Computed values

crystal & symmetry & case & experimental value & theory & remark & result \\
\hline
cubic V4GaTe8 & F-43m & - & - & SCAN & doubtful: it includes the strain energy of another functional's geometry & formation enthalpy -0.47 eV/atom \\
trigonal LiCu2 & P-3m1 & on the lattice of LiAg2 & - & PBE+D3(BJ) & - & DOS within ~0.2 eV of EF 0.334 states/eV per atom; avg. Fermi velocity vF 9.062 10⁵ m/s \\
WCo3GeSi3 & R3 & - & - & MACE-MPA-0 (machine-learned potential) & - & elastic stiffness constant C44 92.16 GPa \\
Ba3Zr2S7 & I4/mmm & -2.4% biaxial strain in the (001) plane & unstrained Ba3Zr2S7 (P42/mnm): band gap 1.28 eV (single crystal, 295 K, photoluminescence peak) & HSEsol & - & theoretical bandgap energy 1.20 eV \\
hexagonal TiMn2 & P63/mmc & -1.5% biaxial strain in the (0001) plane & unstrained TiMn2 (P63/mmc): volume 13.38 Å³/atom (diffraction) & PET-OMat-S (machine-learned potential) & - & V/N 12.4 Å³ per atom \\
BiSbSe3 & - & sheet, -1.2% biaxial strain in its plane & - & r²SCAN & doubtful & electron affinity χ 4.83 eV \\
MgCd3Zn2S6 & P3m1 & - & - & PBE & - & formation enthalpy -0.82 eV/atom \\
trigonal As2AlB3N6 & P3m1 & at 1 GPa & - & PBEsol+D3(BJ) & - & DOS within ~0.4 eV of EF 0.185 states/eV per atom \\
cubic KTaO3 & Pm-3m & -3% biaxial strain in the (001) plane, other dimensions held & unstrained KTaO3 (perovskite, Pm-3m): electron mass 0.8 m_e (density-of-states, Seebeck coefficient) & PBEsol & - & electron band mass 0.37 m₀ \\
TaWS2Se2 & P3m1 & - & - & LDA & - & V/N 19.0 Å³ per atom \\
Ga2BAs3 & Imm2 & -3% biaxial strain in the (010) plane, other dimensions held & - & PBE & - & theoretical bandgap energy 0.33 eV \\
MgCdSe2 & P3m1 & +0.75% biaxial strain in the (11-20) plane & - & PBE & - & lattice strain perpendicular to the (11-20) planes -0.747 % \\